Calculated properties

orange mercuric iodide (P4₂/nmc) | r2SCAN+rVV10 | EFG tensor eigenvalue Vzz for Hg: 2.72 ×10²¹ V/m² | asymmetry parameter η of the Hg EFG tensor: 0.31 | magnitude of the Hg quadrupole coupling constant: 25.5 MHz | highest ν_NQR(Hg): 12.9 MHz
intermetallic Mn₅Rh (Amm2) | r2SCAN + SOC | magneto-crystalline anisotropy energy density K_MCA: 0.17 MJ/m³ | magnetic anisotropy energy (MAE): 0.018 meV per magnetic atom
terbium osmium silicide (TbOs₂Si₂) (I4/mmm), 189Os Mössbauer spectrum | DFT (r2SCAN) | eQV_zz(Os): 12.78 mm/s | EFG tensor eigenvalue Vzz for Os: 17.9 ×10²¹ V/m² | asymmetry parameter η of the Os EFG tensor: 0.00
I-42d MgGeP2(101) on I-42d AgAlSe2(101), fit 3 | r2SCAN+rVV10 | reversible work per unit area to separate the interface into two free surfaces: 0.92 J m⁻² | interface dipole energy: -0.51 eV
VRh2Zn (Fm-3m) | r2SCAN + SOC | V orbital moment for magnetization along the c axis: -0.004 μB | Rh orbital moment for magnetization along the c axis: -0.006 μB | orbital moment of V for a-axis magnetisation: 0.004 μB
holmium iron antimonide (Ho₆FeSb₂) (P-62m) | r2SCAN+rVV10 | E_hull: 11 meV/atom
cesium mercury sulfide (Cs₆HgS₄) (P6₃mc) | r2SCAN+rVV10 | EFG tensor eigenvalue Vzz for Hg: 2.31 ×10²¹ V/m² | asymmetry parameter η of the Hg EFG tensor: 0.00 | magnitude of the Hg quadrupole coupling constant: 21.6 MHz | highest ν_NQR(Hg): 10.8 MHz
vanadium platinum nitride (V₂PtN) (R-3m) | DFT (r2SCAN) (remark: The state that began with all its spins parallel has lost its moments, and lies 5.4 meV per spin above this order in r2SCAN, which is far less than parallel spins do in the model. So its spins don't follow the model, and none of these values can be relied on) | Weiss temperature θW: -552 K | maximum spin-wave velocity: 48 km s⁻¹
FrAgAu2S2 (C2/m) | r2SCAN+rVV10 | magnitude of the Au quadrupole coupling constant: 667 MHz | highest ν_NQR(Au): 334 MHz
barium cadmium tantalate (P-3m1), Cd-on-Ba antisite, 1a (0, 0, 0), allowed μi giving the lowest defect ΔHf | r2SCAN with HSE06 band edges | defect formation energy ΔHD,q (q = +1, EF = EV): 0.31 eV
intermetallic Sc₂IrGa₂ (P4/mbm) | DFT (r2SCAN) | EFG tensor eigenvalue Vzz for Ir: 38.7 ×10²¹ V/m² | asymmetry parameter η of the Ir EFG tensor: 0.00
MgCoP₄O₁₂ (C2/c), at 300 kelvin | r2SCAN+U | frequency at 90% cumulative lattice thermal conductivity: 212 cm-1
erbium (P6₃/mmc) | r2SCAN+D4 | cell volume per atom: 30.9 Å^3/atom [measured: volume 30.64 Å³/atom (diffraction)]
Au2Se3 (C2/c), 197Au Mössbauer spectrum | r2SCAN+rVV10 | quadrupole splitting (QS) at the Au site: 2.46 mm/s | EFG tensor eigenvalue Vzz for Au: 22.7 ×10²¹ V/m² | asymmetry parameter η of the Au EFG tensor: 0.37
brookite (titanium dioxide), S replacing O, Wyckoff position 8c at (0.18, 0.51, 0.35), growth conditions giving the defect its lowest formation energy | r2SCAN with HSE06 band edges (remark: further charges may be stable) | defect formation energy ΔHD,q (q = +1, EF = EV): 0.31 eV | defect formation energy ΔHD,q (q = 0, EF = EV): 2.10 eV
TaV2Pt (P42/mmc) | DFT (r2SCAN) | EFG tensor eigenvalue Vzz for Pt: -7.24 ×10²¹ V/m² | asymmetry parameter η of the Pt EFG tensor: 0.03
Sr₂TiO(PO₄)₂ (Cc), Al replacing Ti, Δμ at the growth limit of lowest defect ΔHf | r2SCAN with HSE06 band edges (remark: further charges may be stable) | midgap formation energy: 0.44 eV
dichromium nitride (Pbcn) | r2SCAN + SOC | Cr orbital magnetic moment (spin quantization axis along b): -0.011 μB | orbital moment of Cr for a-axis magnetisation: -0.009 μB
SrCu3P2 (C2/m) | DFT (r2SCAN) | single-crystal elastic constant C13: 36.0 GPa | single-crystal elastic constant C33: 101 GPa
intermetallic ScAg₂Au (I-4m2) | DFT (r2SCAN) | EFG tensor eigenvalue Vzz for Au: -9.74 ×10²¹ V/m² | asymmetry parameter η of the Au EFG tensor: 0.00
GaPSe₃S (P1) | r2SCAN+rVV10 | one-dimensional rms displacement of Ga atoms at 298 K: 0.107 Å | one-dimensional rms displacement of P atoms at 298 K: 0.096 Å | one-dimensional rms displacement of Se atoms at 298 K: 0.116 Å | one-dimensional rms displacement of S atoms at 298 K: 0.116 Å
thorium nitride bromide (P4/nmm), O replacing N, Δμ at the growth limit of lowest defect ΔHf | r2SCAN+rVV10 with HSE06 band edges (remark: further charges may be stable) | defect formation energy ΔHD,q (q = 0, EF = EV): 0.36 eV
intermetallic Fe₅Zn₂Ga (I4/mmm) | r2SCAN + SOC | magneto-crystalline anisotropy energy density K_MCA: -0.90 MJ/m³ | magnetic anisotropy energy (MAE): -0.11 meV per magnetic atom
silver cadmium indium sulfide (AgCdInS₃) (Cm) | GW (G0W0 from r2SCAN) | computed band gap: 1.50 eV